GaN (gallium nitride), (10-10) plane strained biaxially by +1.6% / GFN1-xTB (tight binding) / V/N: 13 Å³ per atom; vs lab value: unstrained GaN (P63mc): volume = 11.52 Å³/atom (diffraction)